First-principles data

Formula	Space group	Case	Method	Remark	Result	lab value
TaTiSi₄	P2/c	-	PBE	-	N(E) within ~0.4 eV of EF 0.286 states/eV per atom	-
(101̄0)-oriented Ti₂CN surface	R3̄m	film 3.5 angstroms in thickness	PBEsol	-	E_surf 3.00 J/m2	-
TiRh	R-3m	(11-20) surface, 10.2 Å film	AM05	-	E_surf 2.13 J/m2	-
BeCd₅S₃Se₃	P3m1	Cl_S defect (site 1 of 3), substituted fraction x = 1/12	PBEsol	doubtful	energy of substitution 0.60 eV	-
Sn3Ge5S3Se5	Pm	sheet, 2 layers	LDA	-	computed minimum vertical band gap 0.742 eV	-
NaCl-type thorium nitride	-	-	PBEsol	-	volume 16.8 Å³ per atom	volume = 17.07 Å³/atom (diffraction)
Ga₂SrH₂	P3̄m1	Va_Sr⁰ defect, pure-element reservoirs, 40-atom supercell	MACE-MPA-0 (machine-learned potential)	-	ΔEf 2.76 eV	-
FeMnCl₄	C2/m	freestanding sheet, number of layers: 2	rev-vdW-DF2+U	-	largest atomic spin magnetic moment 4.615 μB	-
Au2In4Ag3Sn	Amm2	-	PBEsol	-	mean bond length at the Ag site for 12-fold coordination 3.012 Å	-
TiZrSn₂O₆	P4mm	-	LDA+U	-	computed band-gap energy 1.50 eV	-
(101̄0)-oriented ZnPbSSe surface	P6₃mc	film 10.2 angstroms in thickness	PBE	-	E_surf 0.14 J/m2	-
GeTe	-	(10-10) film, about 7 Å thick, with S for the outermost Te	PBEsol	-	work function φ 4.82 eV	-
InScN₂	P4/mmm	Va_Sc⁰ defect, pure-element reservoirs, 32-atom supercell	PET-OMat-S (machine-learned potential)	-	ΔEf 8.23 eV	-
Al₃In₃N₄P₂	P3m1	In_Al⁰ defect (next to 3 N and 1 P), 36 atoms/cell	rSCAN	-	N(E) within ~0.4 eV of EF 0.073 states/eV per atom	-
InNb₄C₃	P6₃/mmc	Zr_Nb defect (6-fold site), 12.5% Zr substitution	PBEsol	-	N(E) within ~0.4 eV of EF 0.263 states/eV per atom	-
Fe₂GeSi	P2₁	-	r2SCAN	-	net magnetization 0.67 μB/atom	FeSi0.5Ge0.5 (alloy, cubic FeSi type, P213): saturation moment per atom = 0.1 μB (polycrystal, 5 K, spontaneous moment, SQUID magnetometry)